Simulation summary

crystal & symmetry & system & functional & remark & result & expt. \\
\hline
Bi2C15O15W3 & P-1 & at 0.5 GPa & r²SCAN+rVV10 & - & unit-cell parameter a 6.700 Å; length of lattice vector b 10.56 Å; mass density 4.111 g/cm3; nearest-neighbor distance averaged over all atoms 1.316 Å; shortest O–X distance (X in the first shell) 1.143 Å; longest O–X distance (X = first-shell neighbor) 1.152 Å & Bi2C15O15W3 (P-1): a = 6.927, b = 10.853, c = 17.25 Å (X-ray diffraction, on the paper's own axes) \\
CoGeSi & Pnma & +1% uniaxial strain along [010] & r2SCAN & - & unit-cell parameter a 7.007 Å; length of lattice vector b 3.812 Å; unit-cell edge length c 6.314 Å; mass density 6.288 g/cm3; nearest-neighbor distance averaged over all atoms 2.312 Å; shortest Co–X distance (X in the first shell) 2.267 Å & - \\
Au5Hf3 & P4/mmm & - & r2SCAN & - & E_form -0.58 eV per atom & - \\
PbPt2Sn & Fdd2 & - & r2SCAN & - & bulk modulus K 124 GPa & - \\
MnNiZn6 & I4/mmm & - & PBEsol & - & near-Fermi-level density of states (DOS, window half-width ≈ 0.4 eV) 0.393 states/eV per atom; largest local magnetic moment (spin contribution) 2.538 μB & - \\
NiAs-type MgTe & P63/mmc & - & LDA & - & average electron effective mass 0.28 m_e & - \\
CoAg2Cu & P4/mmm & - & r2SCAN & - & volume per atom 14.5 Å³/atom & - \\
MoNi2Ru3 & Amm2 & +2% uniaxial strain along [100] & r2SCAN & - & unit-cell parameter a 4.327 Å; length of lattice vector b 2.664 Å; unit-cell edge length c 13.61 Å; mass density 10.94 g/cm3; nearest-neighbor distance averaged over all atoms 2.587 Å; shortest Mo–X distance (X in the first shell) 2.557 Å & - \\
Bi2S4Sc & R-3m & - & rVV10 & - & E_form -0.89 eV per atom & - \\
AlIr6Zn5 & Immm & -1% uniaxial strain along [100] & r2SCAN & - & unit-cell parameter a 4.197 Å; length of lattice vector b 6.042 Å; unit-cell edge length c 12.73 Å; mass density 15.51 g/cm3; nearest-neighbor distance averaged over all atoms 2.582 Å; shortest Ir–X distance (X in the first shell) 2.573 Å & - \\
AgAl5NbW2 & C2 & +1% biaxial strain in the (100) plane & PBEsol & doubtful: it relaxed to a cell whose proportions differ from the given one's by over 8% & volume per atom 16.0 Å³/atom & - \\
InScSe6Zn3 & R3 & - & PBEsol & - & harmonic mean of the directional hole effective masses 0.461 m_e & - \\
Al4AsIn3P6 & R3m & - & PET-OMAD-S (machine-learned potential) & - & frequency of the lowest Γ-point optical mode (negative values denote imaginary frequencies) 31.41 cm-1 & - \\
CH4N2Se & Pnma & - & rVV10 & - & harmonic mean of the directional hole effective masses 1.076 m_e & - \\
Cu2Te3Zr & P2_1/m & - & SevenNet-l3i5 (machine-learned potential) & doubtful: it includes the strain energy of another functional's geometry & E_form -0.52 eV per atom & - \\
Li2O (lithia) & Pnma & -1.5% biaxial strain in the (100) plane & rigid-ion Morse (force field) & - & volume per atom 7.6 Å³/atom & unstrained Li2O (Fm-3m): volume = 8.23 Å³/atom (diffraction) \\
α-Zn3P2 & P42/nmc & +2.4% uniaxial strain along [001] & PBE0@PBE & - & calculated VBM–CBM gap 1.82 eV & unstrained Zn3P2 (tetragonal, P42/nmc): band gap = 1.5 eV (direct) \\
CaIn2Sb & P4/mmm & at 4.5 GPa & HSE06 & doubtful & average Fermi velocity 7.281 10⁵ m/s & - \\
LiAlSe2 (lithium aluminum selenide) & I-42d & -2.4% uniaxial strain along [100], other dimensions held & HSE06 & - & calculated direct gap E_g,dir 3.958 eV; harmonic mean of the directional hole effective masses 0.567 m_e; strain energy E_s 2.586 meV per atom; uniaxial stress (tension positive) -1.464 GPa & unstrained LiAlSe2 (Pna21): band gap = 3.6 eV (powder, optical band gap) \\
Pb2HgSe2Te & Cm & - & PBEsol & - & E_form -0.32 eV per atom & - \\
Br6CaK2Pb & Fm-3m & - & HSE06 & - & calculated direct gap E_g,dir 4.633 eV; harmonic mean of the directional hole effective masses 1.143 m_e; median optical transition energy 8.184 eV & - \\
Ni6Pd2Sn3Sb & Pmm2 & +1% uniaxial strain along [001], other dimensions held & SevenNet-l3i5 (machine-learned potential) & - & strain energy E_s 0.974 meV per atom; uniaxial stress (tension positive) 1.887 GPa & - \\
chalcopyrite copper gallium disulfide & - & -3% uniaxial strain along [110] & HSE06 & - & unit-cell parameter a 5.279 Å; unit-cell edge length c 10.70 Å; mass density 4.399 g/cm3; nearest-neighbor distance averaged over all atoms 2.286 Å; shortest S–X distance (X in the first shell) 2.280 Å; longest S–X distance (X = first-shell neighbor) 2.313 Å & unstrained CuGaS2 (gallite, I-42d): density = 4.35 g/cm³ (calculated from X-ray cell); unstrained CuGaS2 (tetragonal, I-42d): a = 5.36, c = 10.49 Å \\
BrMgSbTe2 & C2/m & - & PET-OMAD-S (machine-learned potential) & - & frequency of the lowest Γ-point optical mode (negative values denote imaginary frequencies) 32.61 cm-1 & - \\
Co15AgSn4 & P4/mmm & - & PBEsol+DMFT & - & largest long-lived d-shell local moment in the paramagnetic state 1.314 μB; maximum short-time (τ = 0) d-shell moment 1.744 μB; quasi-particle mass in units of the bare band mass 2.864 & - \\
tetragonal strontium stannate & - & - & vdW-DF2 & - & calculated VBM–CBM gap 1.76 eV & SrSnO3 (Pnma): band gap = 4.1 eV \\
ZrTe2 (zirconium ditelluride) & P6_3/mmc & - & r2SCAN & - & calculated VBM–CBM gap 0.00 eV & - \\
PdTe (palladium monotelluride) & P6_3mc & - & r2SCAN & - & volume per atom 26.3 Å³/atom & PdTe (P63/mmc): volume = 21.17 Å³/atom (diffraction) \\
Ag3Ga2LaO6 & C2/m & -1% uniaxial strain along [100] & HSE06 & - & unit-cell parameter a 5.524 Å; length of lattice vector b 9.724 Å; unit-cell edge length c 6.496 Å; mass density 6.916 g/cm3; nearest-neighbor distance averaged over all atoms 2.065 Å; shortest Ag–X distance (X in the first shell) 2.077 Å & - \\
Nb2S9 & C2/c & - & r²SCAN+D3(BJ) & - & E_form -0.76 eV per atom & - \\
Al3La3Ru2 & C2/m & - & r2SCAN & - & average distance from the Al site to the atoms in its nearest-neighbour shell 3.168 Å & - \\
Ca2F2Te & P-3m1 & - & LDA & - & calculated VBM–CBM gap 1.18 eV & - \\